First-principles data

| Formula | Space group | Case | Theory | Remark | Result | experimental value |
|---|---|---|---|---|---|---|
| TaRuB | Pmma | Hf substituting for Ta (11-fold site), 1 in 12 | r2SCAN-L | doubtful: the cells may differ in a second way, such as a distortion that only some of them made, so their differences needn't come from the stated change | mean density of states in a window of roughly ±0.4 eV centred on E_F 0.465 states/eV per atom | - |
| (0 0 1) IrSb₂ surface | P2₁/c, no. 14 | 6.1 Å slab | HSE06 | - | vacuum work function 4.26 eV | - |
| (112̄0) ZnAg₂Sr surface | R3m, no. 160 | 4.5 Å slab | LDA | - | vacuum work function 3.51 eV | - |
| (0 0 1) VMn₂S₄ surface | C2/m, no. 12 | 10.4 Å slab | HSE06 | - | net magnetic moment μ 1.29 Bohr magnetons per atom | - |
| triclinic CuWO4 | P-1 | (110) surface, 3.4 Å film | LDA | not the ground state | mean density of states in a window of roughly ±0.2 eV centred on E_F 0.422 states/eV per atom; largest single-site spin moment (m_max) 0.001 Bohr magnetons | - |
| Sc3As2S | - | (10-10) film, about 10 Å thick ({211} on the underlying cubic axes), with In for the outermost Sc | HSE06 | - | calculated band-gap energy 0.00 eV | - |
| Mn₃Si | Fm3̄m, no. 225 | - | r²SCAN | - | net magnetic moment μ 0.75 Bohr magnetons per atom | - |
| SrBaS₁₂ | C2, no. 5 | - | r²SCAN | - | enthalpy of formation -0.63 eV per atom | - |
| CuIr₂Ta | I4/mmm, no. 139 | Pd atom occupying an Ir lattice site, substituted fraction x = 1/16 | r2SCAN+D3(BJ)-ATM | - | mean density of states in a window of roughly ±0.4 eV centred on E_F 0.485 states/eV per atom | - |
| Ge₂MnSe₄ | R3̄m, no. 166 | Ta atom occupying a Mn lattice site, substituted fraction x = 1/4 | r2SCAN+rVV10 | - | length of lattice vector a 3.716 Å; unit cell dimension c 39.41 Å; mean dopant–neighbour distance over the 6 closest atoms 2.577 Å; per-atom volume change ΔV/V_0 2.480 % | - |
| YAu2Ga2 | I4/mmm | (100) surface, 6.0 Å film | r2SCAN+SOC | - | vacuum work function 4.03 eV | - |
| (112̄0) ZnHgBe₂Te₄ surface | P3m1, no. 156 | 10.4 Å slab | HISS | - | calculated band-gap energy 2.47 eV | - |
| Bi₂O₂Se | I4/mmm, no. 139 | - | PBEsol | - | V/N 18.2 A^3/atom | volume = 18.49 Å³/atom (diffraction) |
| AlCo₂Ge | P4/mmm, no. 123 | neutral Al on the Co site, calculated in a cell of 32 atoms | PBEsol | - | mean density of states in a window of roughly ±0.4 eV centred on E_F 0.595 states/eV per atom | - |
| PdNiTi₂ | Cmmm, no. 65 | - | r2SCAN+rVV10 | - | mean density of states in a window of roughly ±0.4 eV centred on E_F 1.185 states/eV per atom | - |
| (0 0 1) V₄MgS₈ surface | F4̄3m, no. 216 | 14.6 Å slab | HSE06 | - | net magnetic moment μ 0.46 Bohr magnetons per atom | - |